Task: estimate the DFT (r2SCAN) result for copper aluminum dioxide (Pna21).
Answer: volume 11.0 Å³/atom
Experiment gives CuAlO2 (R-3m) a volume of 10.04 Å³/atom (diffraction).

Task: estimate the r2SCAN+D3(BJ) result for AgSe2O5 (C2/c) (-1.5% biaxial strain in the (001) plane).
Answer: volume 14.7 Å³/atom

Q: What does DFT-PBEsol give for Ga3La4O12Sc (P-1)?
A: The volume is 12.1 Å³/atom.

Q: What does LDA+U give for C2N2Se2Zn (C2/m) (at 0.5 GPa)?
A: The volume is 16.9 Å³/atom.

Q: What does DFT-PBEsol give for Mn4SiV3 (R-3m) (uniaxially strained by -2% along [1-100])?
A: The volume is 11.1 Å³/atom.

Task: estimate the r2SCAN+D3(BJ) result for C2H8ClNOGe (P-1).
Answer: volume 11.0 Å³/atom

Q: What does DFT (r2SCAN) give for Ge4PbSi10Sn (Amm2) (biaxially strained by +0.75% in the (010) plane)?
A: The volume is 22.8 Å³/atom.

Q: What does PET-OMat-S (machine-learned potential) give for CdHgSSe (R3m)?
A: The volume is 28.4 Å³/atom.

Q: What does DFT (r2SCAN) give for BiF6KMg (P312) (at 3 GPa)?
A: The volume is 15.7 Å³/atom.

Q: What does EAM (force field) give for Co2NiPdPt2 (P4mm)?
A: The volume is 12.9 Å³/atom.

Task: estimate the DFT-PBEsol result for elemental tin (R-3m).
Answer: volume 26.4 Å³/atom
Experimentally, Sn (I41/amd) has a volume of 27.06 Å³/atom (298 K, diffraction).

Q: What does MACE-MPA-0 (machine-learned potential) give for iron disilicide (Fm-3m) (biaxially strained by +0.5% in the (111) plane)?
A: The volume is 13.2 Å³/atom.
When unstrained FeSi2 (P4/mmm) is measured, the volume is 12.88 Å³/atom (diffraction).

Q: What does HISS+SOC give for NO2SrTa (P4mm)?
A: The volume is 13.2 Å³/atom.

Q: What does DFT (r2SCAN) give for Cr2MnSe6Si (R3)?
A: The volume is 20.5 Å³/atom.

Task: estimate the DFT (r2SCAN) result for Fe2PtRh5 (I4/mmm) (biaxially strained by +1.5% in the (001) plane).
Answer: volume 13.9 Å³/atom

Task: estimate the DFT (r2SCAN) result for Cs4Pd2SeTe3 (Cmc21) (50% unlike-species pairs, Cm ordering).
Answer: volume 37.1 Å³/atom